- ordered MoS0.25Te1.75 (Cm), -2% (001) biaxial strain: rev-vdW-DF2 volume 24 Å³/atom
- Co3Pt2Ni3 intermetallic (P-4m2), -1.6% (001) biaxial strain: EAM (force field) volume 12 Å³/atom
- L10 FeNi (P4/mmm), under uniaxial strain of +1.6% in the [001] direction: DFT-PBEsol volume 11 Å³/atom [measured: unstrained FeNi (P4/mmm): volume = 11.49 Å³/atom (diffraction)]
- Ti4LaCa2LiO12 (I4/mmm): PET-OMat-S (machine-learned potential) volume 12 Å³/atom
- half-Heusler SnAuSc: DFT-PBE volume 23 Å³/atom [measured: volume = 22.04 Å³/atom (diffraction)]
- silica (SiO2) (P6_422): MACE-MPA-0+D3(BJ) (machine-learned potential) volume 14 Å³/atom [measured: volume = 13.23 Å³/atom (diffraction)]
- Y2HfTiO7 (Cm): MACE-MPA-0 (machine-learned potential) volume 16 Å³/atom
- WC-type hafnium monosulfide (P-6m2): PET-MAD-S 1.6 (machine-learned potential) volume 17 Å³/atom